r²SCAN predicts that Mg4NiBi [Immm] has a bare conduction-electron plasma energy E_p of 3.82 eV, a smallest eigenvalue of the unscreened plasma frequency tensor of 3.19 eV, a position of the lowest plasmon resonance of 12.02 eV, a plasmonic quality factor −ε_1/ε_2 at 633 nm of 0.19, a solar absorptance at zero transmittance of 38 % and a visible light transmission (VLT) through a 10 nm film of 18 %.
r2SCAN shifted to the HSE06 gap predicts that RaCa2MgSi2O8 [P-3] has a long-wavelength refractive index of 1.75, a high-frequency dielectric constant of 3.07, an index of refraction at 589 nm of 1.77, a Δn (long-wavelength limit) of 0.026, an optical birefringence at 589 nm of 0.027 and an Abbe number V_d of 62.
r2SCAN+rVV10 predicts that Ag6SnTe4 [Fmm2] has an interband part of Im ε(ω) at a photon energy of 0.5 eV of 1.5, an interband part of Im ε(ω) at a photon energy of 0.75 eV of 2.8, an interband part of Im ε(ω) at a photon energy of 1 eV of 4.2, an interband part of Im ε(ω) at a photon energy of 1.25 eV of 8.0, an interband part of Im ε(ω) at a photon energy of 1.5 eV of 11 and an interband part of Im ε(ω) at a photon energy of 2 eV of 17.
r²SCAN predicts that Mn3Zn [P4/mmm] has a g(E_F) of 0.55 per eV per atom.
r²SCAN predicts that BaIr4S8 [C2/m] has an elastic stiffness constant C44 of 59.0 GPa, an elastic stiffness constant C55 of 71.3 GPa, an elastic stiffness constant C66 of 65.3 GPa, an elastic stiffness constant C15 of 7.3 GPa, an elastic stiffness constant C25 of 10.5 GPa and an elastic stiffness constant C35 of -4.7 GPa.
r2SCAN+rVV10 predicts that SrCd(OH)2Cl2 [P3m1] has an average Bader volume of Sr of 17.1 Å³, an average Bader volume of Cd of 16.3 Å³, an average Bader volume of O of 16.5 Å³, an average Bader volume of H of 2.4 Å³ and an average Bader volume of Cl of 29.4 Å³.
r²SCAN gives BiInWO6 [P-31c] an electron DOS effective mass of 1.4 m₀, an effective density of states for electrons at room temperature of 4e+19 cm^-3, an energy separation between the two lowest conduction bands of 0.66 eV, a hole effective mass of 0.57 m₀, a m*_DOS,h of 0.55 m₀ and a 300 K effective density of valence-band states N_V of 1e+19 cm^-3.
r2SCAN+U gives Rb4YPu3O12 [Immm] an avg. Bader charge (Rb) of 0.84 e, an avg. Bader charge (Y) of 2.27 e, an avg. Bader charge (Pu) of 2.65 e and an avg. Bader charge (O) of -1.13 e.
r2SCAN+rVV10 gives C18H20CuN6O10 [P-1] a closest O–H contact distance of 1.06 angstrom, a closest C–H contact distance of 1.08 angstrom, a closest C–O contact distance of 1.22 angstrom, a closest C–N contact distance of 1.32 angstrom and a closest Cu–O contact distance of 1.94 angstrom.
r²SCAN predicts that Zr4RhBi2 [I4/mcm] has a bare conduction-electron plasma energy E_p of 2.03 eV, a smallest eigenvalue of the unscreened plasma frequency tensor of 1.54 eV, a position of the lowest plasmon resonance of 15.42 eV, a solar absorptance at zero transmittance of 48 %, a visible light transmission (VLT) through a 10 nm film of 27 % and a hyperbolic window width of 0.00 eV.
r²SCAN predicts that LuAuSn [F-43m] has a Sn 5s electron count per atom (filled states) of 1.4, a tin 5s band centre (filled states only, valence band top at zero) of -7.98 eV, a Sn 5p electron count per atom (filled states) of 3.1 and a tin 5p band centre (filled states only, valence band top at zero) of -3.01 eV.
r²SCAN gives filled skutterudite LaRu4Sb12 a g(E_F) of 0.49 per eV per atom.
r²SCAN predicts that Ni2TiGa [P6_3/mmc] has a Ni 3d projected DOS at the Fermi level (states/eV per Ni atom) of 0.41, a Ti 3d projected DOS at the Fermi level (states/eV per Ti atom) of 0.95, a Ga 4s projected DOS at the Fermi level (states/eV per Ga atom) of 0.019 and a Ga 4p projected DOS at the Fermi level (states/eV per Ga atom) of 0.51.
r²SCAN predicts that Sc2ZnGe2 [P4/mbm] has a Sc 3d projected DOS at the Fermi level (states/eV per Sc atom) of 0.58, a Zn 3d projected DOS at the Fermi level (states/eV per Zn atom) of 0.014, a Ge 4s projected DOS at the Fermi level (states/eV per Ge atom) of 0.006 and a Ge 4p projected DOS at the Fermi level (states/eV per Ge atom) of 0.16.
r²SCAN predicts that CsC10 [Im-3] has an avg. Bader charge (Cs) of 0.81 e and an avg. Bader charge (C) of -0.08 e.
r²SCAN gives CoNi3 [I4/mmm] a saturation magnetization of 1.12 T and a spin polarization P at the Fermi energy of -69 %. Measurements on CoNi3 (alloy, Fm-3m) find a saturation moment per atom of 0.9625 μB (magnetic induction).
r²SCAN gives ZrTiMoPt [F-43m] an average Bader volume of Zr of 12.9 Å³, an average Bader volume of Ti of 10.2 Å³, an average Bader volume of Mo of 20.0 Å³ and an average Bader volume of Pt of 24.2 Å³.
r²SCAN predicts that Y8Sn5P [I-4] has a bulk modulus K of 64 GPa.
r²SCAN gives the 193Ir Mössbauer spectrum of NbIrZn2 [F-43m] a δ(Ir) relative to metallic Ir of 1.04 mm/s and a Mössbauer quadrupole splitting of iridium of 0.00 mm/s.
r2SCAN+rVV10 predicts that AgInCr4Te8 [F-43m] has a saturation magnetization of 0.36 T and a spin polarization P at the Fermi energy of 33 %.
r2SCAN+rVV10 gives ordered GaTeI0.5Br0.5 [Cm] an electron mass parallel to the b-axis of 0.16 m₀, an electron effective mass at 19° from the c axis of 0.75 m₀ and an electron effective mass m* along a direction tilted 19° from the reciprocal axis a* of 3.6 m₀.
r²SCAN predicts that Ni2PdGe2 [Immm] has a colour parameter L* of 76, a colour parameter a* of 0.00, a CIE 1976 b* coordinate of 7 and a CIELAB chroma C* of 7.
r2SCAN shifted to the HSE06 gap gives fergusonite YNbO4 [C2/c] a direct absorption onset at α = 1 μm⁻¹ of 5.39 eV, a theoretical energy difference ΔE (absorption onset minus band gap) of 0.15 eV, a direct absorption onset at α = 10 μm⁻¹ of 5.69 eV, an optical absorption coefficient for vertical transitions at a wavelength of 589 nm of 0.00 per μm and an ideal solar cell efficiency for a 0.5 μm thick absorber with direct absorption only of 0.0 %.
r²SCAN predicts that BaSrB2O5 [P2_1/c] has an average Bader volume of Ba of 25.2 Å³, an average Bader volume of Sr of 17.4 Å³, an average Bader volume of B of 1.7 Å³ and an average Bader volume of O of 17.3 Å³.